{"formula": "Cl6PbSi", "sg": "Fm-3m, cubic", "xc": "PBEsol", "electron effective mass m* [m₀]": 0.32}
{"formula": "GeLa4Mg3", "sg": "P4/mmm, tetragonal", "xc": "r2SCAN", "theoretical band-gap energy [eV]": 0.0}
{"formula": "BiCaPSr2", "sg": "P4/mmm, tetragonal", "xc": "HSE06", "remark": "doubtful: it includes the strain energy of another functional's geometry", "heat of formation [eV/atom]": -1.0}
{"formula": "BrCl2INiRb2", "sg": "Amm2, orthorhombic", "xc": "PBEsol", "theoretical band-gap energy [eV]": 0.5}
{"formula": "Au3Pt4", "sg": "R3, rhombohedral", "xc": "HSE06", "theoretical band-gap energy [eV]": 0.0}
{"formula": "CsPbSb", "sg": "P63mc, hexagonal", "xc": "r2SCAN", "theoretical band-gap energy [eV]": 0.6}
{"formula": "zinc titanium nitride (ZnTiN2)", "sg": "I-42d, tetragonal", "xc": "DD-RSH-CAM", "theoretical Eg^dir [eV]": 4.064}
{"formula": "Fe2Ni3Pt5", "sg": "C2/m, monoclinic", "xc": "MACE-MPA-0 (machine-learned potential)", "compression modulus [GPa]": 224}
{"formula": "Cr2N3Ti2", "sg": "I4/mmm, tetragonal", "case": "[110], [001] shear strain component = +4.5%", "xc": "r2SCAN", "N(E) within ~0.2 eV of EF [states/eV per atom]": 0.590, "strain-induced change in total energy [meV atom⁻¹]": 8.277, "shearing stress (τ) [GPa]": 6.063}
{"formula": "CoInMn", "sg": "I4mm, tetragonal", "xc": "PBEsol", "N(E) within ~0.2 eV of EF [states/eV per atom]": 0.681, "Fermi-surface average of vF [10⁵ m/s]": 3.148, "spin polarization near EF [%]": -35.32, "GH [GPa]": 58.81, "VRH-averaged elastic modulus E [GPa]": 152.6, "C11 [GPa]": 168.2}
{"formula": "Pb4CdTe5", "sg": "I4/mmm", "xc": "r2SCAN", "atomic volume [Å^3/atom]": 34}
{"formula": "KAuSe", "sg": "Cmcm", "xc": "r2SCAN", "atomic volume [Å^3/atom]": 30, "lab value": "volume 29.27 Å³/atom (diffraction)"}